Computed values

DFT-PBE predicts that rhombohedral silver tantalate [R3c, no. 161] has a density ρ of 8.977 g/cm^3, an average nearest-neighbour interatomic distance of 2.081 Å, an a-axis lattice constant of 5.565 Å, a unit-cell parameter c of 13.94 Å and a ⟨d$_{NN}$⟩ (Ag site, 6-fold coordination) of 2.639 Å. When it is measured, a = 5.528, c = 13.716 Å (trigonal). When AgTaO3 (perovskite type) is measured, the density is 9.244 g/cm³ (X-ray cell volume).
DFT-PBEsol predicts that cubic Laves phase HfZn$_2$ has a density ρ of 10.85 g/cm^3, an average nearest-neighbour interatomic distance of 2.705 Å, an a-axis lattice constant of 7.234 Å and a ⟨d$_{NN}$⟩ (Zn site, 6-fold coordination) of 2.558 Å. Measurements on it find a = 7.32 Å (experimental value quoted from Drašner and Blažina).
DFT-PBEsol predicts that 2H delafossite AuAlO$_2$ has a density ρ of 9.600 g/cm^3, an average nearest-neighbour interatomic distance of 1.966 Å, an a-axis lattice constant of 2.898 Å, a unit-cell parameter c of 12.18 Å and a ⟨d$_{NN}$⟩ (Al site, 6-fold coordination) of 1.922 Å.
DFT-PBE gives orthorhombic gold(III) selenide (Au$_2$Se$_3$) [Fdd2, no. 43] a density ρ of 8.578 g/cm^3, an average nearest-neighbour interatomic distance of 2.516 Å, an a-axis lattice constant of 12.05 Å, a unit-cell parameter b of 14.87 Å, a unit-cell parameter c of 5.454 Å and a mean first-shell distance ⟨R⟩ for the Se site of 2.537 Å. As measured, Au2Se3 (amorphous) has a density of 4.65 g/cm³.
DFT-PBEsol gives orthorhombic FeIrNi [Imm2, no. 44] (remark: not the ground state; doubtful) a density ρ of 14.75 g/cm^3, an average nearest-neighbour interatomic distance of 2.491 Å, an a-axis lattice constant of 2.600 Å, a unit-cell parameter b of 3.522 Å, a unit-cell parameter c of 7.543 Å and a ⟨d$_{NN}$⟩ (Ir site, 12-fold coordination) of 2.535 Å.
DFT-PBEsol gives HfMoC2 [P4/mmm] a density ρ of 11.19 g/cm^3, an average nearest-neighbour interatomic distance of 2.218 Å, an a-axis lattice constant of 3.160 Å, a unit-cell parameter c of 4.436 Å and a ⟨d$_{NN}$⟩ (Hf site, 6-fold coordination) of 2.229 Å.
DFT-PBE gives cubic Fe$_5$Pt$_3$ [Im$\bar{3}$m, no. 229] a density ρ of 12.99 g/cm^3, an average nearest-neighbour interatomic distance of 2.618 Å, an a-axis lattice constant of 6.046 Å and a ⟨d$_{NN}$⟩ (Pt site, 8-fold coordination) of 2.618 Å.
r²SCAN+rVV10 predicts that trigonal In$_3$B$_3$N$_5$P [P3m1, no. 156] has a density ρ of 5.807 g/cm^3, an average nearest-neighbour interatomic distance of 1.771 Å, an a-axis lattice constant of 2.923 Å, a unit-cell parameter c of 18.47 Å and a mean first-shell distance ⟨R⟩ for the In site of 2.078 Å.
DFT-PBE predicts that monoclinic Pb$_2$CGe [Cm, no. 8] has a density ρ of 8.459 g/cm^3, an average nearest-neighbour interatomic distance of 2.437 Å, an a-axis lattice constant of 12.65 Å, a unit-cell parameter b of 3.816 Å, a unit-cell parameter c of 12.34 Å and an angle β between the conventional lattice vectors a and c of 99.20 °.
DFT-PBEsol gives cubic LiIn$_3$ [Pm$\bar{3}$m, no. 221] a density ρ of 6.493 g/cm^3, an average nearest-neighbour interatomic distance of 3.167 Å, an a-axis lattice constant of 4.479 Å and a ⟨d$_{NN}$⟩ (Li site, 12-fold coordination) of 3.167 Å.
DFT-r2SCAN predicts that monoclinic HfZrGe$_2$O$_8$ [Pm, no. 6] has a density ρ of 6.617 g/cm^3, an average nearest-neighbour interatomic distance of 1.836 Å, an a-axis lattice constant of 5.495 Å, a unit-cell parameter b of 3.645 Å, a unit-cell parameter c of 6.927 Å and an angle β between the conventional lattice vectors a and c of 100.9 °.
DFT-PBE predicts that tetragonal antimony pentoxide (Sb$_2$O$_5$) [I4/mmm, no. 139] has a density ρ of 4.082 g/cm^3, an average nearest-neighbour interatomic distance of 1.917 Å, an a-axis lattice constant of 5.334 Å, a unit-cell parameter c of 9.251 Å and a ⟨d$_{NN}$⟩ (Sb site, 5-fold coordination) of 1.924 Å. Measurements on Sb2O5 (C2/c) find a density of 6.7 g/cm³.